Calculated properties

| compound | symmetry | experimental value | functional | atomic volume [A^3/atom] |
|---|---|---|---|---|
| GaRhLi<sub>2</sub> | F-43m | volume = 13.72 Å³/atom (diffraction) | DFT-PBEsol | 13.1 |
| Al<sub>2</sub>GaInP<sub>4</sub> | P1 | - | GFN1-xTB (tight binding) | 22.7 |
| fluorite-type cobalt disilicide | - | volume = 12.87 Å³/atom (diffraction) | DFT-PBEsol | 12.5 |
| ThCr2Si2-type Pd<sub>2</sub>LaAs<sub>2</sub> | - | - | DFT (LDA) | 18.5 |